We ran HSE06 on C3 Cr1 Si1 Ti1 (space group No. 156) and found that its net magnetic moment μ is 0.3 μ_B/atom.

We ran HSE06 on MnCo3Ga4 (space group P4/mmm) (+1% uniaxial strain along [001]) and found that its net magnetic moment μ is 0.9 μ_B/atom.

When Cu2 Ir1 Ni1 (space group No. 99) is calculated with PET-OMat-S (machine-learned potential), the bulk modulus K is 187 GPa.

We ran HSE06 on Ga6As5N (space group P31m) and found that its hole eff. mass (directional harmonic avg.) is 0.168 m_0 and its alloy formation enthalpy from the P63mc parent compounds GaN and GaAs is 93.47 meV atom⁻¹.

When Au2 Ca1 Ge2 (space group No. 139) is calculated with PBEsol+D3(BJ), the E_form is -0.5 eV/atom.

When Al1 Hf2 Na1 O6 (space group No. 146) is calculated with HSE06, the frequency of the highest optical mode at Γ in the computed cell is 811.1 cm⁻¹.

We ran MS1 on O8 Sn1 Zn6 (space group No. 225) and found that its E_form is -1.3 eV/atom.

We ran HSE06 on In1 Zn2 Zr3 (space group No. 123) and found that its atomic volume is 20 Å3/atom.

We ran r2SCAN on F2 H1 Na3 (space group No. 71) (remark: without LO-TO splitting) and found that its ω_max(Γ) is 840 cm⁻¹.

We ran optB88-vdW on H6 N1 O2 P1 (space group No. 12) and found that its atomic volume is 8 Å3/atom. Experimentally, H6 N1 O2 P1 (Cmme) has a volume of 8.51 Å³/atom (diffraction).

We ran HSE06 on Au2 Se1 (space group No. 164) and found that its lowest q = 0 optical phonon frequency ν_opt (minus sign if imaginary) is 78.27 cm⁻¹.

When At3 Sc1 (space group No. 63) is calculated with rVV10, the theoretical minimum direct band gap is 1.189 eV.